## MnCoB2 [Pmn21]
SevenNet-l3i5 (machine-learned potential) results
heat of formation: -0.43 eV/atom

## Al2PAs [R3m]
PET-OMAD-S+D3(BJ) (machine-learned potential) results
heat of formation: -0.43 eV/atom

## Na2WO4 (sodium tungsten oxide) [Fd-3m]
DFT-PBEsol results
heat of formation: -2.17 eV/atom
expt.: formation enthalpy -1543.9 kJ/mol, or -2.2859 eV/atom

## In4SbAs3 [P-43m]
PET-OMat-S+D3(BJ) (machine-learned potential) results
heat of formation: -0.12 eV/atom

## Ni2CuZn intermetallic [Fm-3m]
DFT (LDA) results
remark: doubtful: it includes the strain energy of another functional's geometry
heat of formation: -0.13 eV/atom

## ZrGeHf4O12 [I222]
revTPSS results
remark: doubtful: it includes the strain energy of another functional's geometry
heat of formation: -2.89 eV/atom

## GaSe (gallium selenide) [P63/mmc]
revPBE+D3(BJ) results
remark: doubtful: it includes the strain energy of another functional's geometry
heat of formation: -0.40 eV/atom
expt.: GaSe (P-6m2): formation enthalpy -159 kJ/mol (298 K)

## CrReO4 (chromium rhenium oxide) [P-43m]
r2SCAN+rVV10 results
remark: doubtful: it includes the strain energy of another functional's geometry
heat of formation: -1.55 eV/atom

## CaHgP (calcium mercury phosphide) [P-62m]
PET-OMAD-S (machine-learned potential) results
heat of formation: -0.62 eV/atom

## Al2BN3, two-dimensional structure
PET-MAD-S 1.6 (machine-learned potential) results
heat of formation: -1.10 eV/atom

## SnSeS [Imma]
DFT-PBEsol results
heat of formation: -0.38 eV/atom

## InGaB6Sb8 [Amm2]
PBE+D3(BJ) results
remark: doubtful: it includes the strain energy of another functional's geometry
heat of formation: 0.43 eV/atom

## cubic spinel ZnAl2S4
DFT-PBE results
heat of formation: -1.03 eV/atom

## SnGe (tin germanide) [C2/m]
DFT-PBEsol results
heat of formation: 0.10 eV/atom

## Li4PCl [R-3m]
MACE-MPA-0+D3(BJ) (machine-learned potential) results
heat of formation: -1.03 eV/atom

## KLi4NbO5 (potassium lithium niobium oxide) [P-1]
DFT-PBE results
remark: doubtful: it includes the strain energy of another functional's geometry
heat of formation: -2.20 eV/atom